Calculated properties

InAl5 intermetallic (C2/m) by SevenNet-0 (machine-learned potential) (remark: doubtful: it relaxed to a cell whose proportions differ from the given one's by over 8%; without LO-TO splitting) => highest zone-center phonon frequency 262 cm-1
2H-tungsten diselenide (P63/mmc), biaxial ε_∥ = +2%, (0001) plane by LDA (remark: without LO-TO splitting) => highest zone-center phonon frequency 305 cm-1; vs experiment: unstrained WSe2 (P63/mmc): highest zone-centre phonon = 310 cm⁻¹ (resonant Raman scattering)
GeAsSe, freestanding sheet, -1% in-plane uniaxial strain perpendicular to the shortest lattice vector by SevenNet-l3i5 (machine-learned potential) (remark: without LO-TO splitting) => highest zone-center phonon frequency 274 cm-1
LiPd2Cd intermetallic (Fm-3m) by GGA-PBE (remark: without LO-TO splitting) => highest zone-center phonon frequency 328 cm-1